Compound, Symmetry, System, Functional, Remark, Ionization potential [eV], experiment
CdHgSe2, P3m1, "(11-20)-oriented surface, 6.6 Å thin film", r²SCAN, -, 5.95, -
AsB, P63/mmc, "atomically thin sheet, 4 monolayers", rev-vdW-DF2, -, 5.19, -
O1-NiO2, P-3m1, "sheet, 2 layers", revPBE, -, 7.82, -
Br6CdPb2, -, atomically thin sheet, vdW-DF-cx, -, 6.72, -
Cd2SSe, R3m, "(11-20)-oriented surface, 4.2 Å thin film", HSE06@PBE, -, 6.42, -
beta-Ga2O3, -, "(100)-oriented surface, 11.9 Å thin film", PBEsol, -, 7.07, -
Ba2Cl2PRb, P-6m2, "(11-20)-oriented surface, 8.9 Å thin film", PBE0@PBE, -, 3.50, -
wurtzite CdS, -, "(11-20)-oriented surface, 10.3 Å thin film", HSE06@PBE, -, 6.72, CdS (P63mc): ionisation energy = 7.26 eV (photoemission)
alpha-quartz GeO2, P3221, "(0001) surface, 9.5 Å film", PBE+D3(BJ), -, 8.14, -
PbSn4Te5, I4/mmm, "(110)-oriented surface, 6.4 Å thin film", SCAN, -, 4.09, -
chalcopyrite GaLiTe2, -, "(110)-oriented surface, 9.1 Å thin film", HSEsol, -, 6.21, -
S5SeW3, -, atomically thin sheet, HSE06, doubtful, 5.82, -
AlGaLa2O6, I4/m, "(100)-oriented surface, 5.4 Å thin film", revPBE+D3(BJ), -, 5.63, -
rh-In2O3, -, "(0001)-oriented surface, 4.9 Å thin film", PBE, -, 5.59, In2O3 (Ia-3): ionisation energy = 8.15 eV
Pt4SeS7, -, sheet, HSE06, doubtful, 6.99, -
Ga6TeSe3S2, Cm, "sheet, 3 layers", HSE06@PBE, doubtful, 6.08, -
Ag2BrI, C2/m, "(100)-oriented surface, 12.8 Å thin film", PBE, "doubtful: the cells may differ in a second way, such as a distortion that only some of them made, so their differences needn't come from the stated change", 5.41, -
alpha-cristobalite O2Si, -, "(001)-oriented surface, 8.9 Å thin film", HSEsol, -, 9.40, O2Si (amorphous): ionisation energy = 9.4 eV
SnGe2, C2/m, "(100) surface, 18.9 Å film, hydrogen-capped", PBE+D3(BJ), -, 4.32, -
GaLuO3, C2/m, "(001)-oriented surface, 6.0 Å thin film", r²SCAN, -, 6.62, -
Sb6Se2Te7, C2/m, "sheet, 2 layers", r2SCAN+rVV10, -, 5.01, -
wurtzite TeZn, P63mc, "(11-20)-oriented surface, 4.3 Å thin film", LDA, -, 5.87, TeZn (F-43m): ionisation energy = 5.79 eV
C2HfSi, R3m, "(11-20)-oriented surface, 9.8 Å thin film", PBE0@PBE, -, 4.51, -
MgSSeZn, P3m1, "(11-20)-oriented surface, 6.0 Å thin film", PBE0@PBE, -, 7.17, -
Hg2MgS3, P3m1, "(11-20)-oriented surface, 6.2 Å thin film", PBEsol, -, 5.74, -
AsGaInP, P3m1, "(11-20)-oriented surface, 6.1 Å thin film", PBE, -, 5.28, -
Ge4H, -, "atomically thin sheet, outermost H replaced by F", HSE06, -, 7.46, -
HfSSe, P21/m, "sheet, 1 layer", LDA, -, 6.03, -
zinc-blende ZnS, F-43m, "(110) surface, 7.7 Å film", HSE06@PBE, -, 6.93, "ionisation energy = 7.5 eV ((110) face, photoemission)"
Al3As4In, Cm, "(010)-oriented surface, 4.1 Å thin film", PBEsol, -, 5.53, -
cinnabar-type HgSe, -, "(10-10)-oriented surface, 6.2 Å thin film", HSE06@PBE, -, 6.01, HgSe (F-43m): ionisation energy = 5.8 eV (photoelectric threshold)
SbAsO4, P21/m, "sheet, 2 layers", r2SCAN+rVV10, -, 6.73, -